Simulation summary

With r2SCAN, we obtain for HfSi₃O₈ (C2/m, no. 12) a volume per atom of 9 Å³ per atom.
Calculations on GaAl₄P₂As₃ (I4̄m2, no. 119) (+0.75% uniaxial strain along [110]) with PBEsol yield a volume per atom of 22 Å³ per atom.
Experiment gives WO3 (P21/c) at ambient pressure a volume of 13.22 Å³/atom (diffraction). Calculations on monoclinic WO₃ (P2₁/c, no. 14) (at 5 GPa) with PBEsol yield a volume per atom of 12 Å³ per atom.
Calculations on molybdenum phosphide (MoP₄) (C2/m, no. 12) with vdW-DF3-opt1 yield a volume per atom of 16 Å³ per atom.
Calculations on NaC₂N₂Br (C2/m, no. 12) with PBEsol yield a volume per atom of 18 Å³ per atom.
Calculations on niobium molybdenum silicide (NbMoSi) (P6̄2m, no. 189) with PET-OMAD-S (machine-learned potential) yield a volume per atom of 15 Å³ per atom.
Calculations on SrZnIn (C2/m) with r2SCAN yield a volume per atom of 27 Å³ per atom.
Calculations on TiHfSSe₃ (P3m1, no. 156) (at 1 GPa) with r2SCAN+rVV10 yield a volume per atom of 22 Å³ per atom.
With r2SCAN, we obtain for CaTaO3 (R3c) a volume per atom of 12 Å³ per atom.
Calculations on sodium lanthanum bismuth selenide (Na₂LaBiSe₄) (P2/m, no. 10) with r2SCAN+SOC yield a volume per atom of 28 Å³ per atom.
With LAK, we obtain for B₂NP (I4̄2d, no. 122) (at 3 GPa) a volume per atom of 9 Å³ per atom.
With rVV10, we obtain for PbHgS2 (Amm2) a volume per atom of 26 Å³ per atom.
As measured, Mg2SiO4 (Fd-3m) has a volume of 9.36 Å³/atom (diffraction). Calculations on ringwoodite (Mg₂SiO₄) with r2SCAN yield a volume per atom of 9 Å³ per atom.
With HSE06, we obtain for Pd2PtAl (P4/mmm) a volume per atom of 14 Å³ per atom.
With PET-OMat-S (machine-learned potential), we obtain for indium gallium aluminum nitride (InGa₂Al₂N₅) (R3m, no. 160) a volume per atom of 12 Å³ per atom.
Calculations on Ga₇PSb₆ (I4̄m2, no. 119) with SevenNet-0 (machine-learned potential) yield a volume per atom of 29 Å³ per atom.